Simulation summary

La4AsPTe2 (Pmm2), -3% biaxial strain in the (001) plane by r2SCAN -> volume 30.4 Å³/atom
HgCd<sub>4</sub>S<sub>2</sub>Te<sub>3</sub> (R3m) by r2SCAN -> volume 31.2 Å³/atom
samarium arsenate (I4<sub>1</sub>/a), (001) plane strained biaxially by +1.6% by HSE12 -> volume 12.4 Å³/atom
ordered BaSi<sub>0.25</sub>Ge<sub>0.75</sub> (Cm), uniaxial strain ∥ [010]: -1.6% by r2SCAN -> volume 32.4 Å³/atom
Ag<sub>3</sub>Cu<sub>3</sub>Ga<sub>2</sub> (Pmmm) by PET-OMat-S (machine-learned potential) -> volume 15.1 Å³/atom
VCo<sub>3</sub> (P6<sub>3</sub>/mmc), (10-10) plane strained biaxially by -3% by MEAM (force field) -> volume 10.9 Å³/atom [observed: unstrained VCo3 (P6/mmm): volume 11.21 Å³/atom (diffraction)]
CSe2 (P42/mnm), at 0.5 GPa by r2SCAN+D4 -> volume 28.8 Å³/atom
kesterite-type CZTSe by r2SCAN -> volume 23.1 Å³/atom [observed: Cu2ZnSnSe4 (I-42m): volume 22.93 Å³/atom (diffraction)]